DFT results

With PET-OMat-S (machine-learned potential), we obtain for tetragonal lead titanate [P4mm, #99] (+2% isotropic strain within the (110) plane) (remark: doubtful: it relaxed to a cell whose proportions differ from the given one's by over 8%) a volume of 14.5 Å^3/atom. When unstrained PbTiO3 (P4mm) is measured, the volume is 12.67 Å³/atom (158 K, diffraction).
With PBEsol, we obtain for Ti3VO8 [P63mc, #186] a volume of 10.9 Å^3/atom.
With PBE, we obtain for Cd2LiGe [F-43m, #216] a volume of 20.0 Å^3/atom.
With RPBE, we obtain for TaRuC2 [P-6m2, #187] (under 3 GPa pressure) a volume of 10.7 Å^3/atom.
With PBEsol, we obtain for Sn2CGe [P63mc, #186] (-1% isotropic strain within the (0001) plane) a volume of 21.5 Å^3/atom.
Calculations on Rb2S3 (rubidium trisulfide) [Cmc21, #36] with SevenNet-l3i5+D3(BJ) (machine-learned potential) yield a volume of 29.4 Å^3/atom. In the lab, it shows a volume of 30.28 Å³/atom (diffraction).
Calculations on spinel CdIn2O4 [Fd-3m] (-1% biaxial strain in the (110) plane) with RPBE yield a volume of 15.0 Å^3/atom. Measurements on unstrained CdIn2O4 (Fd-3m) find a volume of 13.75 Å³/atom (diffraction).
Calculations on CaFe4Sb12 skutterudite with PBEsol yield a volume of 21.9 Å^3/atom.
Calculations on Cd7HgS8 [Cm, #8] (-1% isotropic strain within the (010) plane) with Stillinger-Weber (force field) yield a volume of 24.5 Å^3/atom.
Calculations on HfTiO4 (hafnium titanate) [I-4m2, #119] (-3% isotropic strain within the (100) plane) with PBE yield a volume of 12.5 Å^3/atom.
With LAK, we obtain for BaPd2P2 [P4/mmm, #123] a volume of 22.2 Å^3/atom.
With PBE, we obtain for Li3Pb [Fm-3m, #225] a volume of 18.7 Å^3/atom. In the lab, Li3Pb (Fm-3m) shows a volume of 18.69 Å³/atom (diffraction).
Calculations on α-cesium tin iodide with SCAN yield a volume of 48.2 Å^3/atom. Measurements on CsSnI3 (Pnma) find a volume of 43.59 Å³/atom (300 K, diffraction).
Calculations on Ba2ZrTiO6 [Fm-3m, #225] (Fm-3m starting geometry) with SevenNet-0 (machine-learned potential) yield a volume of 14.2 Å^3/atom.
With LDA, we obtain for SiO2 (silica) [P6222, #180] a volume of 13.4 Å^3/atom. In the lab, SiO2 (P6222) shows a volume of 13.23 Å³/atom (diffraction).
With PBEsol, we obtain for In5BN4P2 [P3m1, #156] (-2% isotropic strain within the (0001) plane) a volume of 15.9 Å^3/atom.